Calculated properties

| Formula | Symmetry | System | Functional | Remark | Result | experimental value |
|---|---|---|---|---|---|---|
| Sn2GeSi | P-4m2 | -1% biaxial strain in the (001) plane | DFT-PBEsol | - | volume 27.4 Å³/atom | - |
| NbWTe4 | - | sheet | DFT-PBE | - | calculated band gap 0.00 eV | - |
| CaMn2P2 (calcium manganese phosphide) | No. 164 | alternating spin-up and spin-down (11-20) planes | DFT-PBEsol | - | density of states within about 0.4 eV of the Fermi level 0.921 states/eV per atom; largest spin moment on one atom 1.564 μB; energy relative to the ferromagnetic start 57.73 meV per Mn atom | - |
| ZrWC2 (zirconium tungsten carbide) | No. 123 | constrained to the ZrTaC2 lattice | DFT-r2SCAN | - | elastic Debye temperature 597.2 K | - |
| SnGe3Si2N8 | Pm | +1.5% biaxial strain in the (001) plane, other dimensions held | SCAN | - | calculated band gap 2.70 eV | - |
| ordered In0.625Al0.375P0.5As0.5 | No. 8 | - | SevenNet-l3i5+D3(BJ) (machine-learned potential) | - | shear modulus (Hill average) 30.02 GPa; Young's modulus (Hill average) 77.51 GPa; Poisson's ratio (Hill average) 0.291; Vickers hardness (empirical estimate) 4.533 GPa; longitudinal speed of sound in a polycrystal 4.745 km/s; transverse speed of sound in a polycrystal 2.576 km/s | - |
| RuCoGeSi | No. 6 | - | WC | doubtful: it includes the strain energy of another functional's geometry | formation energy -0.36 eV/atom | - |
| BaPbSn2Se6 (barium lead tin selenide) | No. 123 | - | SevenNet-l3i5 (machine-learned potential) | - | formation energy -0.51 eV/atom | - |
| intermetallic PdHgPb4 | No. 97 | -1% uniaxial strain parallel to [001] | rSCAN | - | density of states within about 0.2 eV of the Fermi level 0.394 states/eV per atom | - |
| VFeP (vanadium iron phosphide) | No. 62 | - | DFT-PBE | - | volume 11.4 Å³/atom | - |
| CuNbO3 (copper niobium oxide) | No. 63 | - | MACE-MPA-0 (machine-learned potential) | - | lowest optical phonon at the zone centre (negative if imaginary) -168.7 cm⁻¹ | - |
| ordered Cd0.5Zn0.5S0.5Se0.5 | No. 156 | - | LAK | - | calculated smallest direct gap 1.347 eV | Cd0.5Zn0.5S0.5Se0.5 (wurtzite, P63mc): band gap 2.43 eV (film, 300 K, optical transmission) |
| In5Al2N7 | C2 | +1.6% biaxial strain in the (001) plane | PBE0@PBE | - | calculated band gap 1.99 eV | - |
| ordered GeSe0.5Te0.5 | - | ultrathin sheet, under an in-plane biaxial strain of +3% | r2SCAN+rVV10 | - | electron effective mass 0.23 m_e | - |
| CaAg2V2O7 (calcium silver vanadium oxide) | No. 139 | - | PBE+U | - | lattice constant a 3.817 Å; lattice constant c 20.66 Å | - |
| intermetallic MnFePt2 | No. 47 | +0.8% uniaxial strain parallel to [010] | MACE-MPA-0 (machine-learned potential) | - | volume 14.5 Å³/atom | - |
| ordered In0.5Al0.5Te | No. 166 | +1.2% uniaxial strain parallel to [11-20] | PET-MAD-S 1.6 (machine-learned potential) | - | energy relative to the unstrained cell 0.653 meV/atom; uniaxial stress, positive in tension 0.625 GPa | - |
| ordered Si0.5Ge0.5 | No. 164 | biaxially strained by +1.5% in the (0001) plane | DFT-HSE06 | - | calculated band gap 0.63 eV | Si0.5Ge0.5 (alloy, amorphous): optical gap 1.43 eV (film, hydrogenated a-Si,Ge:H, about 50 at.% Ge, magnetron sputtered, Tauc plot) |
| ordered Mo0.5W0.5S2 | No. 187 | biaxially strained by -2% in the (0001) plane | GW (G0W0 from PBE) | - | calculated band gap 1.34 eV | unstrained Mo0.5W0.5S2 (alloy, P63/mmc): band gap 1.4 eV (photoluminescence at ambient conditions) |
| full-Heusler Ru2MnGe | - | - | PET-OMat-S (machine-learned potential) | - | formation energy -0.26 eV/atom | - |
| Ag2Se (silver selenide) | No. 19 | biaxially strained by -1.5% in the (001) plane | PET-MAD-S 1.6 (machine-learned potential) | - | energy relative to the unstrained cell 1.402 meV/atom; mean in-plane stress, positive in tension -0.677 GPa | - |
| ordered Ge0.625Si0.375 | No. 8 | - | DFT-PBEsol | doubtful | electron effective mass 0.13 m_e | - |
| Sr2TiNbO6 (strontium titanium niobium oxide) | No. 123 | - | PW91 | - | density of states within about 0.2 eV of the Fermi level 0.209 states/eV per atom | - |
| ordered Ga1.5Al0.5O3 | No. 146 | - | DFT-PBE | - | hole mass (harmonic mean over directions) 1.485 m_e | - |
| LiInSn2O6 (lithium indium tin oxide) | No. 25 | biaxially strained by -0.5% in the (001) plane | MACE-MPA-0+D3(BJ) (machine-learned potential) | - | volume 13.9 Å³/atom | - |
| ordered Ga0.5Al0.5N | No. 156 | biaxially strained by +1% in the (0001) plane | GW (G0W0 from PBE) | - | calculated band gap 4.22 eV | - |
| Ti3NbSi2Ge2 | No. 6 | - | PET-MAD-S 1.6 (machine-learned potential) | without LO-TO splitting | highest zone-center phonon 421 cm-1 | - |
| TaVN2 (tantalum vanadium nitride) | No. 44 | - | DFT-PBEsol | - | volume 9.6 Å³/atom | - |
| WIn6SSe4 | - | ultrathin sheet | SevenNet-0 (machine-learned potential) | doubtful: it includes the strain energy of another functional's geometry | formation energy -0.15 eV/atom | - |
| tetragonal WSi2 | No. 139 | -1.5% (100) biaxial strain, out-of-plane dimension fixed | DFT-PBEsol | without LO-TO splitting | highest zone-center phonon 477 cm-1 | WSi2 (I4/mmm): highest zone-centre phonon 450 cm⁻¹ (film, Raman scattering) |
| LiAu2CuSe2 (lithium gold copper selenide) | No. 187 | - | PET-OMAD-S (machine-learned potential) | - | lowest optical phonon at the zone centre (negative if imaginary) -68.14 cm⁻¹ | - |
| SrV2Nb2O9 (strontium vanadium niobium oxide) | No. 41 | - | PBE+U | - | magnetic moment 0.00 μB/atom | - |